crystal	space group	theory	atomic volume [Å^3/atom]	observed
Pb₂Ti₃O₈	C2/m, no. 12	DFT (PBEsol)	13.5	-
La2AlNiO6	C2/m	r2SCAN+rVV10	11.1	-
Fr₂MoAgBr₆	Fm3̄m, no. 225	optB88-vdW	32.8	-
NaInS₂	P3m1, no. 156	HSEsol	22.6	NaInS2 (R-3m): volume 20.76 Å³/atom (diffraction)